Simulation summary

DFT (LDA) run on InS (C2/m), sheet, 2 layers finished: direction-averaged hole mass mh (harmonic mean) = 1.195 mₑ
PW91 run on MgZn3S2Se2 (P3m1) finished: calculated minimum direct band gap = 1.401 eV
HSE03 run on zinc-blende HgS finished: calculated minimum direct band gap = 0.246 eV [lab value: HgS (F-43m): optical gap 0.54 eV (film, absorption edge from transmission and reflection)]
DFT-PBE run on Hf2ZrC3 (P-3m1) finished: volume per atom = 13 Å3/atom
rev-vdW-DF2 run on Sb2Te3 (R-3m), Sb_Te^{0} center (3-fold site), supercell of 35 atoms, under tellurium-rich conditions (remark: doubtful: it includes the strain energy of another functional's geometry) finished: E_f = 0.8 eV
DFT (LDA) run on MoB (I41/amd), (110) surface, 4.4 Å film finished: specific surface energy = 3.2 J/m^2
HSE06@PBE run on Ge2Sb4SeTe7 (P1), neutral Se-on-Ge antisite (site 2 of 2), 28-atom cell finished: calculated width of the largest electronic gap close to EF = 0.386 eV, calculated electronic gap between occupied and empty levels = 0.386 eV
PBE+D3(BJ) run on GeSi5N8 (R-3m) finished: calculated width of the largest electronic gap close to EF = 2.319 eV, calculated electronic gap between occupied and empty levels = 2.319 eV
DFT (LDA) run on ScCu2AlO4 (P-3m1), (11-20)-oriented surface, d_slab = 7.5 Å finished: calculated minimum direct band gap = 1.822 eV
DFT-PBEsol run on CoSi2, thin (110)-oriented layer, roughly 11 Å in thickness, outermost Si sites occupied by Cu finished: magnetic moment per atom = 0.1 μ_B/atom
PET-OMAD-S (machine-learned potential) run on HgMg3S3Se (P3m1) finished: volume per atom = 24 Å3/atom
r2SCAN+rVV10 run on NiCu (C2/m), (001) surface, 4.2 Å film finished: work function Φ = 4.7 eV
DFT-PBEsol run on cuprite Cu2O finished: calculated band gap = 0.5 eV [lab value: band gap 2.17 eV (cuprite, single crystal, 1.2 K, optical absorption)]
DFT-PBEsol run on AlBNAs (Cm) finished: minimum interatomic distance = 1.444 Å
DFT-PBE run on BN (F-43m), (110)-oriented surface, d_slab = 12.8 Å finished: electron affinity χ = 4.2 eV [lab value: BN (cubic, F-43m): electron affinity -0.3 eV]
DFT-PBEsol run on PdNi (R-3m) finished: magnetic moment per atom = 0.5 μ_B/atom
DFT-PBEsol run on Ag2PdSn (Pmmn), (100)-oriented surface, d_slab = 4.7 Å finished: specific surface energy = 0.9 J/m^2
DFT-PBEsol run on PtNiCuAl3 (R3m) finished: density of states N(E) averaged over approximately EF ± 0.4 eV = 0.499 states/eV per atom
PBE+D3(BJ) run on Ta3NbS8 (Pmm2), Cl_S center (site 1 of 4), 1 in every 16 substituted finished: density of states N(E) averaged over approximately EF ± 0.4 eV = 0.551 states/eV per atom
r2SCAN+D3(BJ) run on InAl2N3 (Cmc21) finished: static dielectric constant ε0 = 10
DFT-HSE06 run on CdHgSSe (R3m), (11-20)-oriented surface, d_slab = 8.5 Å finished: electron affinity χ = 4.3 eV
optB88-vdW run on fergusonite YNbO4 (C2/c), (110) surface, 4.8 Å film (remark: doubtful: it includes the strain energy of another functional's geometry) finished: specific surface energy = 1.3 J/m^2
PET-OMat-S (machine-learned potential) run on Ti3Pt3Ge2Si (P3m1) finished: volume per atom = 18 Å3/atom
PET-OMat-S (machine-learned potential) run on Cu3NiZn4 (I4/mmm) finished: elastic Debye temperature θD = 308.1 K
DFT-r2SCAN run on NaPdPb (Fmmm) finished: volume per atom = 22 Å3/atom
PBE+D3(BJ) run on WMo2ReSe8 (Imm2) finished: density of states N(E) averaged over approximately EF ± 0.4 eV = 0.216 states/eV per atom
DFT-r2SCAN run on Zr3TiC4 (Pm-3m), V_Zr^{0} center, 32-atom supercell, referenced to the pure elements finished: E_f = 9.5 eV
DFT-PBE run on In2GaAs2Sb (P-3m1), with -0.8% equibiaxial strain parallel to (0001) in the ordered crystal's frame finished: lattice parameter along the a axis = 3.965 Å, lattice parameter c = 10.52 Å
DFT-PBE run on WMoS4 (Pmmn), ultrathin sheet, 2-layer-thick film finished: IP = 5.3 eV
DFT-PBEsol run on Sn3SiS4Se4 (P1) finished: alloy formation enthalpy from the P1 parent compounds SiSSe and SnSSe = -16.97 meV per atom
LAK run on rock-salt SnSe (Fm-3m), (001) surface, 9.0 Å film finished: calculated band gap = 0.5 eV [lab value: bulk SnSe (Pnma): band gap 0.9 eV (indirect)]
DFT (LDA) run on In3GaAl3As7 (Cm), S_As center (site 3 of 7), 1 in every 21 substituted (remark: doubtful: it includes the strain energy of another functional's geometry) finished: ΔE_sub = -0.1 eV